At the HSE level, SmSbTe in P4/nmm, no. 129 (remark: doubtful: the run may have ended in a false, metastable or unconverged electronic or spin state) shows a maximum spin magnetic moment on a single atom of 5.035 μ_B.
At the r²SCAN level, CrTl<sub>3</sub>F<sub>6</sub> in Fm-3m, no. 225 shows a maximum spin magnetic moment on a single atom of 2.880 μ_B.
At the GGA-PBE level, layered perovskite potassium tetrafluoronickelate(II) (remark: not the ground state) shows a maximum spin magnetic moment on a single atom of 1.724 μ_B. Experiment gives it an ordered moment of 2 μB (K2NiF4 type, for Ni).
At the GGA-PBE level, VTi<sub>2</sub>HfO<sub>8</sub> in P2, no. 3 ([010] axis strained uniaxially by -1%) shows a maximum spin magnetic moment on a single atom of 0.884 μ_B.
At the LDA+U level, MnVSr<sub>3</sub>O<sub>8</sub> in R3m, no. 160 shows a maximum spin magnetic moment on a single atom of 1.823 μ_B.
At the PBE+D3(BJ) level, CdCl2-type nickel(II) chloride (P = 4.5 GPa) shows a maximum spin magnetic moment on a single atom of 1.424 μ_B. When NiCl2 (R-3m) at ambient pressure is measured, the ordered moment is 2.11 μB (for Ni).
According to PBE+U, PtMnMgO<sub>4</sub> in Imma, no. 74 has a maximum spin magnetic moment on a single atom of 4.550 μ_B.
According to PBE+U, manganese(II) sulfide in R-3m, no. 166 has a maximum spin magnetic moment on a single atom of 4.500 μ_B. Experiment gives MnS (α, Fm-3m) an ordered moment of 5 μB (for Mn, 4.2 K).
At the GGA-PBEsol level, YbMn2Sb2 in P-3m1 (remark: 4f moments left out) shows a maximum spin magnetic moment on a single atom of 3.652 μ_B. Measurements on it find an ordered moment of 3.6 μB (for Mn, give or take 0.1, by neutron diffraction).
According to r²SCAN, Mn<sub>2</sub>BaSb<sub>2</sub>O<sub>8</sub> in R-3, no. 148 has a maximum spin magnetic moment on a single atom of 4.490 μ_B.
At the PBE+U level, VFeCa<sub>4</sub>O<sub>8</sub> in Cmmm, no. 65 shows a maximum spin magnetic moment on a single atom of 4.260 μ_B.
According to GGA-PBEsol, Cd2MnTe3 in Cm (+3% uniaxial strain along [010], other dimensions held) has a maximum spin magnetic moment on a single atom of 4.053 μ_B and an applied uniaxial stress (σ > 0 for tension) of 1.895 GPa.
At the HSE level, Mn<sub>2</sub>OTe in P-6m2, no. 187 shows a maximum spin magnetic moment on a single atom of 4.331 μ_B.
At the vdW-DF-C09 level, NiP<sub>2</sub>SnSe<sub>6</sub> in C2, no. 5 shows a maximum spin magnetic moment on a single atom of 1.054 μ_B.
At the GGA-PBE level, Sn<sub>8</sub>Fe<sub>3</sub>La<sub>4</sub> in Pmm2, no. 25 shows a maximum spin magnetic moment on a single atom of 1.870 μ_B.
At the PBE+U level, NaLi2V6O12 in P-3 shows a maximum spin magnetic moment on a single atom of 1.500 μ_B.
At the r²SCAN level, Cr7PbO12 in R-3 shows a maximum spin magnetic moment on a single atom of 2.970 μ_B.
At the RPBE level, EuZn2Sb2 (europium zinc antimonide) in #164 (P = 6 GPa) shows a maximum spin magnetic moment on a single atom of 7.007 μ_B.
According to GGA-PBE, Fe<sub>2</sub>BaP<sub>2</sub>O<sub>8</sub> in P-1, no. 2 ([010] axis strained uniaxially by +0.8%) has a maximum spin magnetic moment on a single atom of 3.585 μ_B. As measured, unstrained Fe2BaP2O8 (R-3) has an ordered moment of 5 μB (for Fe, powder neutron diffraction).
At the PBE+U level, MnTl<sub>2</sub>NaO<sub>3</sub> in P4<sub>2</sub>/mnm, no. 136 shows a maximum spin magnetic moment on a single atom of 3.820 μ_B.
According to WC, a sheet of CrSBr (-1.2% uniaxial strain in its plane, at right angles to a shortest lattice vector) has a maximum spin magnetic moment on a single atom of 3.238 μ_B.
At the PBE+U level, Na2Ni2B2O7 in Cc shows a maximum spin magnetic moment on a single atom of 2.060 μ_B.
At the r²SCAN level, Mn<sub>2</sub>Ru<sub>2</sub>SrO<sub>9</sub> in Cmcm, no. 63 shows a maximum spin magnetic moment on a single atom of 4.060 μ_B.
According to HSE03, BaCu<sub>2</sub>GeO<sub>4</sub> in P-3m1, no. 164 has a maximum spin magnetic moment on a single atom of 0.223 μ_B.